When Bi2Si3O9 (P6_3/m, hexagonal) (at 8 GPa) is calculated with DFT-r2SCAN, the computed smallest direct gap is 4.202 eV.
We ran HSE06+D3(BJ) on C16H10O4S10 (P-1, triclinic) (at 2 GPa) and found that its computed smallest direct gap is 1.374 eV.
We ran DFT-HSE06 on potassium copper sulfide (KCu3S2) (R-3m, rhombohedral) and found that its computed smallest direct gap is 1.231 eV. As measured, KCu3S2 (C2/m) has a band gap of 1.46 eV (powder, UV-vis absorption).
When Ba3Sc2Bi4 intermetallic (C2/m, monoclinic) (-0.75% biaxial strain in the (100) plane) is calculated with DFT-HSE06, the computed smallest direct gap is 1.011 eV.
When ZrHf2SeS5 (Cm, monoclinic) is calculated with HSE12, the computed smallest direct gap is 2.575 eV.
When LiO2Br (P4_2/ncm, tetragonal) (+2.4% biaxial strain in the (001) plane, other dimensions held) is calculated with HSE06+D3, the computed smallest direct gap is 3.329 eV.
When niobia (Pmma, orthorhombic) (+2% biaxial strain in the (001) plane) is calculated with DFT-HSE06, the computed smallest direct gap is 3.245 eV. In experiments on unstrained Nb2O5 (orthorhombic, Pbam), the band gap is 3.5 eV.
When BaSbO3 (C2/m, monoclinic) (on the lattice of BaBiO3) is calculated with vdW-DF2, the computed smallest direct gap is 0.963 eV. When unstrained BaSbO3 (breathing-distorted cubic perovskite, Fm-3m) is measured, the smallest direct gap is 2.54 eV (powder, 300 K, diffuse reflectance spectroscopy).
When InGa7Te3Se5 (P3m1) is calculated with rev-vdW-DF2 (remark: doubtful: the gap is so narrow that the bands may be crossed or inverted), the computed smallest direct gap is 0.096 eV.
When Bi2PS2 (C2/m, monoclinic) is calculated with DFT-HSE06, the computed smallest direct gap is 0.643 eV and the median energy of the optical transitions is 3.643 eV.
When silver calcium gallium telluride (AgCa2GaTe4) (I-42m, tetragonal) is calculated with RS-DDH, the computed smallest direct gap is 2.233 eV.
We ran DFT-PBEsol on InSbS2 (C2/m, monoclinic) (remark: doubtful: the gap is so narrow that the bands may be crossed or inverted) and found that its computed smallest direct gap is 0.522 eV.
When TiSOCl6 (P-1, triclinic) (-3% biaxial strain in the (001) plane, other dimensions held) is calculated with SOGGA11, the computed smallest direct gap is 2.558 eV.
We ran HSE06+D3(BJ) on C10H8ClN3 (P-1, triclinic) and found that its computed smallest direct gap is 3.826 eV and its hole mass (harmonic mean over directions) is 4.119 m_e.
When xenon (Fm-3m, cubic) is calculated with r²SCAN+D3(BJ), the computed smallest direct gap is 6.942 eV. Experimentally, Xe (solid, Fm-3m) has a band gap of 9.28 eV (exciton absorption spectrum).
We ran rev-vdW-DF2 on tin platinum selenide (SnPt2Se6) (C2/m, monoclinic) (+0.5% uniaxial strain along [010]) and found that its computed smallest direct gap is 0.821 eV.
When potassium indium bromide (KInBr3) (R3, rhombohedral) (on the lattice of KInCl3) is calculated with GW (G₀W₀@r²SCAN), the computed smallest direct gap is 2.915 eV.
When SrZnO2 (R-3m) (-2% biaxial strain in the (10-10) plane) is calculated with DFT-HSE06, the computed smallest direct gap is 4.476 eV, the hole mass (harmonic mean over directions) is 1.320 m_e, the energy relative to the unstrained cell is 7.253 meV/atom and the mean in-plane stress, positive in tension is -2.915 GPa. Measurements on SrZnO2 (Pnma) find a band gap of 3.95 eV (nanostructure, optical absorption edge).
When a sheet of SnInScTe4 is calculated with DFT-HSE06, the computed smallest direct gap is 1.169 eV.
We ran DFT-r2SCAN on barium scandium oxide (Ba2Sc2O5) (C2/m, monoclinic) and found that its computed smallest direct gap is 4.327 eV.
We ran PBE0 on CaSbO3 (R-3, rhombohedral) and found that its computed smallest direct gap is 3.838 eV and its median energy of the optical transitions is 8.480 eV.
We ran HSE06+D3(BJ) on C4H6I2N2Zn (Cmcm, orthorhombic) (at 8 GPa) and found that its computed smallest direct gap is 4.072 eV.
When HfOI2 (R3m, rhombohedral) (at 0.5 GPa) is calculated with PBE0, the computed smallest direct gap is 2.507 eV and the median energy of the optical transitions is 6.791 eV.
We ran GW (G₀W₀@HSE06) on tetrachlorosilane (I-43m, cubic) (at 0.5 GPa) and found that its computed smallest direct gap is 10.18 eV.